DFT results

MgAs2 (I4122) / r2SCAN meta-GGA / elastic constant C13 29.60 GPa / elastic constant C33 90.25 GPa / elastic constant C44 27.16 GPa / Poisson's ratio (Hill average) 0.294
Ti5ZrO6 (P-62m) / HSE06 hybrid DFT / density of states within about 0.4 eV of the Fermi level 0.072 states/eV per atom / highest zone-centre vibration of the computed cell 604.7 cm⁻¹ / energy of mixing from TiO and ZrO in the P-62m structure 28.84 meV/atom
ordered LiSe0.75S0.25 (P3m1) / HLE16 / calculated smallest direct gap 0.922 eV
cubic AlN (F-43m), external pressure of 4 GPa / DFT-LDA / volume 10.1 Å³/atom [measured: AlN (P63mc) at ambient pressure: volume = 10.43 Å³/atom (diffraction)]
TiCaLi2O4 (I-42m) / GGA-PBEsol / static dielectric constant 11.1
SnNiNb (P63/mmc) / GGA-PBEsol / formation energy -0.23 eV/atom
TaZrScO6 (P42nm) / HSE06 hybrid DFT / calculated band gap 4.93 eV
Ta2Co3Al (Cmmm) / OFR2 (remark: doubtful: it includes the strain energy of another functional's geometry) / formation energy -0.26 eV/atom
ZnCd3Mg2S6 (C222) / HSE06 hybrid DFT / calculated smallest direct gap 2.952 eV
Ga5CoLa (P4/mmm) / HSE06 hybrid DFT / lowest optical phonon at the zone centre (negative if imaginary) 62.56 cm⁻¹
TaRuCN (Amm2) / PET-OMat-S (machine-learned potential) / formation energy -0.13 eV/atom
MnSrCs2I5Br (I4mm) / HSE06 hybrid DFT / magnetic moment 0.50 μB/atom
InCoSc2 (P4/mmm), -0.5% (100) biaxial strain / GGA-PBEsol / density of states within about 0.2 eV of the Fermi level 0.507 states/eV per atom / mean Fermi velocity 4.263 10⁵ m/s / spin polarisation near the Fermi level 5.85 % / largest spin moment on one atom 0.789 μB
RbNa2Bi (Fm-3m) / r2SCAN+D3(BJ) / calculated smallest direct gap 0.537 eV
Ag4NiAu (P4/mmm), on the lattice of Rh4NiAu / HSE06 hybrid DFT / lowest optical phonon at the zone centre (negative if imaginary) 74.92 cm⁻¹
CuScTe2 (P-421m) / TM / volume 24.1 Å³/atom
Cd2TaTi (P4/mmm) / HSE06 hybrid DFT (remark: doubtful: the cell isn't fully relaxed) / formation energy 0.12 eV/atom
Cs2KCl3 (P-3m1) / HSE03 / calculated smallest direct gap 5.898 eV
Hf2GeN (P63/mmc), +2.4% (0001) biaxial strain / DFT-LDA / calculated band gap 0.00 eV
WGe2 (I4/mmm), uniaxial strain ∥ [110]: +1%, transverse dimensions constant / PET-MAD-S 1.6 (machine-learned potential) (remark: without LO-TO splitting) / highest zone-center phonon 262 cm-1
Ga3Mg6Si2Ge (C2), (001)-plane biaxial strain: -2.4%, cell clamped out of plane / r2SCAN meta-GGA (remark: without LO-TO splitting) / highest zone-center phonon 373 cm-1
ordered Hg0.2Mg0.8Se0.8Te0.2 (Imm2) / GGA-PBEsol / volume 28.0 Å³/atom
CuNiPtHf (F-43m) / r2SCAN meta-GGA / volume 14.6 Å³/atom
Al6Ga2GdLa (Amm2) / PBEsol+U / density of states within about 0.4 eV of the Fermi level 0.458 states/eV per atom / spin polarisation near the Fermi level 1.49 % / largest spin moment on one atom 6.951 μB